{"compound": "α-PbO2-type SnO2", "system": "Lu-on-Sn substitution, 1 in 8", "method": "optPBE-vdW", "theoretical widest gap near the Fermi level [eV]": 1.730, "theoretical gap between filled and empty levels [eV]": 0.000, "experimental value": "SnO2 (Pbcn): band gap 3.74 eV (film, optical transmission)"}
{"compound": "BaAuGe", "space_group": "P213", "system": "As substituting for Ge, 1 in 8", "method": "PBEsol", "substitution energy [eV]": -0.45}
{"compound": "Au8Ag3In2", "space_group": "Cmmm, no. 65", "method": "SevenNet-0 (machine-learned potential)", "volume [Å³ per atom]": 21.0}
{"compound": "K2Hg2SO3Cl4", "space_group": "P2_1/m, no. 11", "system": "neutral O vacancy defect (2-fold site), 24-atom cell", "method": "HSE06", "mean outward shift of the defect site's first shell of neighbours [Å]": -0.248, "largest shift of a host atom [Å]": 0.433}
{"compound": "CoPtNi3Al5", "space_group": "P4mm, no. 99", "system": "Ga-on-Al substitution (site 5 of 5), 1 in 20", "method": "r²SCAN+rVV10", "substitution energy [eV]": 0.58}
{"compound": "Y2RhSn", "space_group": "P2_1/m, no. 11", "system": "(1 0 0) facet, 17.4 Å film", "method": "PBEsol", "density of states within about 0.2 eV of the Fermi level [states/eV per atom]": 0.694}
{"compound": "Ba2TiO4", "space_group": "P2_1/c, no. 14", "system": "Er-on-Ti substitution, 1 in 4", "method": "PBEsol", "substitution energy [eV]": 3.31}
{"compound": "ScBr3", "space_group": "R-3", "system": "sheet, 3 layers", "method": "r²SCAN+D3(BJ)", "mean distance to the nearest neighbour [Å]": 2.647, "height between the outermost atoms [Å]": 15.59, "mean spacing of the layers [Å]": 6.268}
{"compound": "Mg6In8Ga", "space_group": "R-3, no. 148", "system": "neutral In vacancy defect (next to 1 Ga, 7 In and 5 Mg), 30-atom cell", "method": "PBEsol", "density of states within about 0.4 eV of the Fermi level [states/eV per atom]": 0.421}
{"compound": "Ti3PdAl2", "space_group": "Cmmm, no. 65", "method": "MS0", "density of states within about 0.4 eV of the Fermi level [states/eV per atom]": 0.902}
{"compound": "CuIrS2", "space_group": "P21/m", "system": "neutral Ir-on-S antisite (site 2 of 2), 32-atom cell", "method": "DD-r²SCANH", "remark": "doubtful", "theoretical widest gap near the Fermi level [eV]": 0.824}
{"compound": "FeGaGe", "space_group": "Fddd, no. 70", "system": "Al-on-Ge substitution, 1 in 12", "method": "HSE06", "remark": "doubtful: it includes the strain energy of another functional's geometry", "substitution energy [eV]": -0.46}